- Te$_{6}$Zr$_{5}$ (space group P$\bar{3}$m1): optB86b-vdW DOS within ~0.4 eV of E$_{F}$ 0.622 states/eV per atom
- Ca7Mg2N6 (space group C2/m), S substituting for N (5-fold site), 1 in 12: MS-PBEl total spin magnetic moment of the cell 0.999 μ_B, largest atomic spin magnetic moment 0.052 μ_B
- Mo$_{2}$NbReS$_{8}$ (space group Pmm2), neutral Mo self-interstitial, 24-atom supercell, referenced to the pure elements: HSE06+D3(BJ) (remark: doubtful: it includes the strain energy of another functional's geometry) ΔE$_{f}$ -0.11 eV
- LaScAgGa (space group F-43m), (110) surface, 12.6 Å film: HISS DOS within ~0.2 eV of E$_{F}$ 0.528 states/eV per atom
- Ga2Sn2Bi (space group P4/mbm), (100) surface, 8.6 Å film: PBEsol work function Φ 4.27 eV
- Al$_{4}$CoCu$_{3}$(110) (space group P4/mmm), d$_{slab}$ = 8.2 Å: WC net magnetization 0.04 μB per atom
- φ-AgIn2 (space group I4/mcm), Sr substituting for In, 1 in 16: r2SCAN+SOC DOS within ~0.4 eV of E$_{F}$ 0.358 states/eV per atom
- Sb2CrS6 (space group C2/m): OFR2 DOS within ~0.2 eV of E$_{F}$ 0.339 states/eV per atom, spin polarisation of the electronic states near the Fermi level -25.90 %, largest atomic spin magnetic moment 2.736 μ_B
- H$_{2}$Np(111) (space group Fm$\bar{3}$m), d$_{slab}$ = 8.9 Å: PBEsol+SOC (remark: not the ground state; doubtful: differences from other cells or methods may come from unequal k-meshes, smearings or other settings) net magnetization 1.20 μB per atom
- Mg5Zn (space group Pmmm), Ag substituting for Zn, 1 in 12: HSE06 substitution energy E$_{sub}$ -0.35 eV
- PtSiY$_{2}$ (space group Amm2), neutral Pt vacancy, 24-atom host supercell: PBEsol DOS within ~0.4 eV of E$_{F}$ 0.649 states/eV per atom
- Cd$_{4}$MnS$_{4}$Se (space group I$\bar{4}$): MACE-MPA-0 (machine-learned potential) formation enthalpy -0.63 eV/atom
- HfMoN2 (space group P312), In substituting for Mo (site 3 of 3), 1 in 9: r2SCAN+SOC DOS within ~0.4 eV of E$_{F}$ 0.320 states/eV per atom
- STeTi (space group P2/m), free-standing 2D crystal, 4-layer stack: r2SCAN+rVV10 DOS within ~0.2 eV of E$_{F}$ 0.265 states/eV per atom
- Hf$_{3}$N$_{7}$TiZr$_{3}$ (space group I4mm): rSCAN DOS within ~0.4 eV of E$_{F}$ 0.335 states/eV per atom
- ClNU (space group P4/nmm): PBEsol+SOC (remark: doubtful) DOS within ~0.4 eV of E$_{F}$ 1.516 states/eV per atom
- AuBa$_{2}$Ga$_{4}$Pt$_{3}$ (space group P$\bar{4}$m2), Pd-on-Pt substitution (4-fold site), substitution level 1/12: HSE06 substitution energy E$_{sub}$ 0.05 eV
- Mn$_{4}$Ni$_{6}$PdPt (space group C2/m): optPBE-vdW calculated band-gap energy 0.00 eV
- RbErO2 (space group R-3m): PBEsol a 3.442 angstrom, unit-cell parameter c 19.23 angstrom, mass per unit volume 7.186 g/cm3, mean nearest-neighbour distance 2.432 angstrom, closest atom–atom distance 2.283 angstrom; vs measured: a = 3.45, c = 19.4 Å (diffraction)
- BeZnCd4Te6 (space group Cm): HSE06 mass per unit volume 5.642 g/cm3, mean nearest-neighbour distance 2.631 angstrom, a 7.741 angstrom, lattice parameter b 13.40 angstrom, unit-cell parameter c 7.317 angstrom, lattice parameter β (conventional cell) 90.03 °
- I$_{4}$LiY (space group P2/m): HSE06+D3 a 7.514 angstrom, lattice parameter b 4.325 angstrom, unit-cell parameter c 7.424 angstrom, mass per unit volume 4.359 g/cm3, mean nearest-neighbour distance 2.999 angstrom, lattice parameter β (conventional cell) 107.7 °
- C$_{3}$Nb$_{4}$V$_{2}$(10$\bar{1}$0) (space group P31m), d$_{slab}$ = 13.7 Å: HISS work function Φ 3.28 eV
- HgInPSe(11$\bar{2}$0) (space group R3m), d$_{slab}$ = 12.6 Å: PBEsol E$_{vac}$ − E$_{CBM}$ 4.62 eV
- Cd2Hg3Se2Te3 (space group Cm), neutral Se-on-Te antisite (next to 1 Cd and 3 Hg), 30-atom cell, from the pure elements: rSCAN (remark: doubtful: it includes the strain energy of another functional's geometry) ΔE$_{f}$ -0.20 eV
- Nb4TaIr11 (space group Amm2), close pair: PBEsol DOS within ~0.4 eV of E$_{F}$ 0.532 states/eV per atom
- WPt6In (space group P4/mmm), neutral W vacancy, 32-atom cell: MS1 DOS within ~0.4 eV of E$_{F}$ 0.535 states/eV per atom
- MnNiRh$_{4}$Se$_{12}$ (space group P$\bar{1}$): r2SCAN net magnetization 0.10 μB per atom
- Ni$_{4}$Pd (space group I4/m): PBEsol volume 11.3 A^3/atom
- AlFeMn (space group P4/nmm): PBEsol elastic constant C$_{13}$ 147.8 GPa, elastic constant C$_{33}$ 254.8 GPa, elastic constant C$_{44}$ 158.0 GPa, largest atomic spin magnetic moment 1.752 μ_B, ν$_{VRH}$ 0.241, speed of sound (longitudinal, polycrystalline) 7.006 km/s
- ordered LiTe$_{0.5}$S$_{1.5}$(010) (space group P2$_{1}$/c), d$_{slab}$ = 5.7 Å: r2SCAN ionization potential (IP) 5.13 eV
- Sn2Ge2SSe3 (space group Cm): SevenNet-l3i5 (machine-learned potential) volume 25.5 A^3/atom
- C$_{3}$NNb$_{6}$ (space group R3): MS-PBEl DOS within ~0.4 eV of E$_{F}$ 0.431 states/eV per atom